Computed values

* Lu5Pd2Cu (I4/mcm), (001) surface: DFT (r2SCAN) surface formation energy 1.14 J/m^2
* Ba8O(O2)7 (P4/nmm): DFT (r2SCAN) mass per unit volume 5.67 g cm⁻³, ΔE vs. competing phases 5 meV/atom, cohesive energy 4.70 eV per atom
* Rb2CuAs (Cmcm), (100) surface: DFT (r2SCAN) ionization potential (semilocal DFT) 1.31 eV, electron affinity χ from a semilocal functional 0.00 eV
* Hf3SnC2 MAX phase: DFT (r2SCAN) compression modulus 170 GPa
* FeCoSi (Pnma): DFT (r2SCAN) volume per atom 11.0 Å³ per atom
* BaLaAu3 (Cmcm), (131) surface: DFT (r2SCAN) surface formation energy 0.63 J/m^2
* Pt6AlPb (I4/mmm): DFT (r2SCAN) compression modulus 83 GPa
* Mn2Sb (Cmcm): DFT (r2SCAN) formation energy -0.04 eV per atom; vs experiment: Mn2Sb (P4/nmm): formation enthalpy = -7.8 kcal/mol (298 K)
* chalcopyrite MgSiP2 (I-42d), neutral vacant magnesium site (Va_{Mg}), magnesium chemical potential at its upper limit: DFT (r2SCAN) formation energy E_f 4.29 eV
* GaAs: r2SCAN with spin-orbit coupling spin-orbit split-off energy ΔSO (r2SCAN) 0.326 eV, VB-edge spin splitting Δv from r2SCAN 0.000 meV, CBM spin splitting (r2SCAN) 0.000 meV, r²SCAN linear spin-splitting constant α_CBM 0.00 eV Å, proportion of Rashba-type spin texture at the CB edge calculated with r²SCAN 0.00 %
* Sr4YBi2AlO12 (P21/c), (101) surface: band alignment in G0W0 (on r2SCAN's bands) E_vac − E_VBM at the G0W0 level 6.18 eV, G0W0 electron affinity 2.54 eV, G₀W₀ band-edge margin for HER at pH 7 1.49 eV, OER overpotential χ(O₂) supplied by the G₀W₀ valence band edge at pH 7 0.93 eV, limiting overpotential available for splitting neutral water at the most stable facet from one-shot GW 0.93 eV
* Ti2Ir2SnTe (P-4m2), (112) surface: DFT (r2SCAN) (remark: on (112), C next to Ti, H to Ir and Ti) r²SCAN barrier height Eb for dissociative chemisorption of gaseous CH4 0.29 eV, energy barrier for CH4 dissociation from the molecularly adsorbed state (r²SCAN) 0.59 eV, DFT-r2SCAN transition-state energy for bond cleavage in CH4 0.29 eV
* Li13GaNb14O28 (P-3), (11-20) surface: DFT (r2SCAN) surface formation energy 1.66 J/m^2
* BaMn2Co4Ge2 (P4/mmm): DFT (r2SCAN) volume per atom 16.7 Å³ per atom
* GaAl2Se3 (C2/m), neutral vacant selenium site (Va_{Se}): r2SCAN+D4 ΔM_tot per vacancy 0.00 Bohr magnetons
* Fe5Co4Ge (Cmmm), (131) surface: DFT (r2SCAN) work function φ 4.28 eV
* Sn12Ge12O47S (Amm2): B3LYP magnetic moment 0.00 μB per atom
* Ba2Sr3O(O2)4 (I4/mmm): DFT (r2SCAN) volume per atom 15.7 Å³ per atom
* Cs2CaH2F2 (I4/mmm): a calculation of Ce³⁺'s light (PBEsol ΔSCF and a learned potential's force constants) linewidth of each of the two Ce(III) emission sub-bands at 300 K 260 meV
* RbSiF5 (P2_1/c): hybrid DFT (HSE06) calculated direct band gap 10.10 eV
* KSnO(AsO4) (Pna21): DFT (r2SCAN) shear modulus μ 41 GPa, modulus of elasticity in tension 104 GPa
* Y2BiInO7 (P-1): DFT (r2SCAN) shear modulus μ 76 GPa, modulus of elasticity in tension 196 GPa
* cubic ZrOS: DFT (r2SCAN) compression modulus 143 GPa
* pyrochlore iridate Nd2Ir2O7: DFT (r2SCAN) shear modulus μ 74 GPa, modulus of elasticity in tension 199 GPa
* AgIn3As2Se2 (P-4m2), neutral vacant selenium site (Va_{Se}): r2SCAN+rVV10 ΔM_tot per vacancy 0.00 Bohr magnetons
* Sc2GaSi2 (P4/mbm), (211) surface: DFT (r2SCAN) surface formation energy 1.17 J/m^2
* VRu2Ir2 (C2/c): DFT (r2SCAN) mass per unit volume 15.50 g cm⁻³, ΔE vs. competing phases 49 meV/atom, cohesive energy 6.60 eV per atom, density of states at the Fermi level 0.89 per eV per atom
* Zr3Ti2Si3 (Fmm2), (012) surface: DFT (r2SCAN) surface formation energy 1.94 J/m^2
* Ca3InTe4 (Pm-3m): DFT (PBEsol) shear modulus μ 22 GPa, modulus of elasticity in tension 56 GPa
* Ca2BeP2 (Ibam): r2SCAN+rVV10 mass per unit volume 2.52 g cm⁻³, ΔE vs. competing phases -52 meV/atom, cohesive energy 4.24 eV per atom
* TlY7Sc8O16(O2)8 (Cm): DFT (r2SCAN) mass per unit volume 5.00 g cm⁻³, ΔE vs. competing phases 86 meV/atom, cohesive energy 6.17 eV per atom
* Ni9Pt (P4/nmm), element: Pt: DFT (r2SCAN) surface energy of the most stable facet and termination 1.11 J/m^2, work function Φ for the most stable facet and termination 5.26 eV, proportion of platinum on the lowest-energy crystal face as viewed from above 100 %